First-principles data

According to DFT-PBE, ordered ZnSe$_{0.8}$Te$_{0.2}$ (No. 119) has a calculated energy band gap of 0.91 eV.
Experimentally, SrSi2 (P4132) has a band gap of 0.04 eV (infrared optical conductivity). At the DFT-r2SCAN level, SrSi$_{2}$ (No. 70) shows a calculated energy band gap of 0.00 eV.
According to HSE06@PBE, the (010) surface of GaAl2As2P (Cm) (4.0 Å film) has a calculated energy band gap of 2.72 eV.
Measurements on BP (F-43m) find a band gap of 2.0 eV (300 K). At the SCAN level, wurtzite BP shows a calculated energy band gap of 1.25 eV.
At the DFT-PBEsol level, an ordered W$_{0.2}$Mo$_{0.8}$(010) slab (No. 69) (6.7 Å film) shows a calculated energy band gap of 0.00 eV.
As measured, bulk As2Te3 (C2/m) has a band gap of 1.0 eV (298 K). According to DFT-PBE, the (100) surface of alpha-As2Te3 (C2/m) (20.9 Å film) has a calculated energy band gap of 0.51 eV.
According to HSEsol, a 2D form of PbSiCS (No. 160) (1 layer) has a calculated energy band gap of 1.16 eV.
At the DFT-PBE level, the (100) surface of NaCuO2 (C2/m) (5.7 Å film) shows a calculated energy band gap of 0.51 eV.